DFT results

DFT (r2SCAN) gives Ga3F8 in Immm, #71 a theoretical band gap of 4.91 eV.
DFT (r2SCAN) predicts that a Th2Pt2In(201) slab in P4/mbm, #127 has a r²SCAN adsorption energy of H of -0.55 eV, an adsorption energy of CH3 calculated with the r²SCAN functional of 0.24 eV and an atomic hydrogen adsorption energy minus CH3 adsorption energy from the r²SCAN meta-GGA of -0.79 eV.
DFT (r2SCAN) gives Hg4Ti2Te3S in P3m1, #156 (spin-paired calculation) a crystal density of 8.22 g/cm³, an atomization energy per atom of 2.67 eV atom⁻¹ and an electronic DOS g(EF) of 0.364 per eV per atom.
DFT (r2SCAN) predicts that Cu as a dilute alloying solute in rock salt TiC has a misfit volume of Cu of 9.7 Å3 and a heat of solution at saturation minus that from the element of 0.00 eV.
r2SCAN+rVV10 predicts that a NdAgCl4(110) slab in I41/a, #88 has a surface energy per unit area of 0.38 J m⁻².
r2SCAN+U predicts that MgWO4 in Cmmm has a ΔEf of -2.46 eV atom⁻¹. When MgWO4 (P2/c) is measured, the formation enthalpy is -366.3 kcal/mol (298 K).
DFT (LDA) predicts that YPdPt2 in P4/mmm, #123 has a bulk modulus B0 of 195 GPa.
hybrid DFT (HSE06) gives GeSi3 in R-3m, #166 an average volume per atom of 20.7 Å3/atom.
r2SCAN+D4 gives ZrNbTe4 in Cmcm a ΔEf of -0.75 eV atom⁻¹.
DFT (r2SCAN) gives RbYS2 in R-3m, #166 an average volume per atom of 27.4 Å3/atom. When it is measured, the volume is 26.95 Å³/atom (302 K, diffraction).
DFT (r2SCAN) gives NaZr2N2Cl2 in R-3m, #166 an average volume per atom of 17.2 Å3/atom.
DFT (r2SCAN) predicts that TiIrO4 in Cmmm, #65 has a theoretical band gap of 0.00 eV.
DFT (r2SCAN) gives Cu3Au-type Pt3Pb a magnetic moment of 0.00 μ_B/atom.
DFT (r2SCAN) gives Co5Ni7 in Cmmm, #65 a magnetic moment of 1.19 μ_B/atom.
r2SCANh predicts that Ag16PdTa14WO48 in R-3, #148 has a theoretical band gap of 2.33 eV.
r2SCAN+rVV10 gives a Ba2AgInTe3(110) slab in Cmce, #64 a surface energy per unit area of 0.37 J m⁻².
a hybrid's calculation of manganese's light (HSE06 ΔSCF on r2SCAN+U's structure, scaled to measurement) predicts that tetragonal inverse spinel Zn2GeO4 has a Mn²⁺ photoluminescence (PL) energy of 2.36 eV.
hybrid DFT (HSE06) gives In2Ge2O7 in Fd-3m, #227 a theoretical band gap of 3.14 eV. In experiments on In2Ge2O7 (C2/m), the band gap is 4.43 eV.
DFT (r2SCAN) predicts that IrTe2 in P-3m1, #164 (face: (0 0 1)) has a Wulff-shape surface energy Σγ_hkl A_hkl/ΣA_hkl of 0.42 J m⁻², a largest {hkl} Wulff area fraction of 49 %, an equilibrium crystal shape (ECS) flatness of 2.86, a degree of elongation of the equilibrium particle shape of 1, a sphericity of the equilibrium crystal shape of 0.76 and a formation energy of a 5-nanometer particle of -0.205 eV atom⁻¹.
DFT (PBEsol) gives hcp Mg in P63/mmc, #194 an average volume per atom of 22.5 Å3/atom. Experiment gives it a volume of 23.24 Å³/atom (diffraction).
DFT (PBEsol) predicts that IrPd2Al2Sb in P4/nmm, #129 has a ΔEf of -0.70 eV atom⁻¹.
HSE06+D3 gives Cs2NaLi4SbTe2 in P4/nmm, #129 a theoretical band gap of 1.74 eV.
DFT (r2SCAN) gives Ti5S8 in C2/m (remark: the magnetic order is undecided) a max. atomic moment of 0.20 μ_B, a volume magnetization μ0M of 0.00 T, an absolute DOS spin polarization at EF of 0.00 % and a FM stabilisation energy against the most favourable competing order of -2 meV per magnetic atom.
DFT (r2SCAN) predicts that Hf9Zr12N22 in P3m1 has a magnetic moment of 0.00 μ_B/atom.